Computed values

formula & space group & theory & V/N [Å³/atom] & observed \\
\hline
Ta2CN & P4/mmm & DFT (r2SCAN) & 10.9 & - \\
Be$_{2}$CaGe$_{2}$ & P4/nmm & DFT-PBE & 16.1 & volume 16.03 Å³/atom (diffraction) \\
Bi3Ni3S8 & R-3m & PET-OMat-S (machine-learned potential) & 21.1 & - \\
ordered RuGe$_{0.5}$Si$_{0.5}$ & P2$_{1}$ & PET-OMat-S (machine-learned potential) & 14.0 & - \\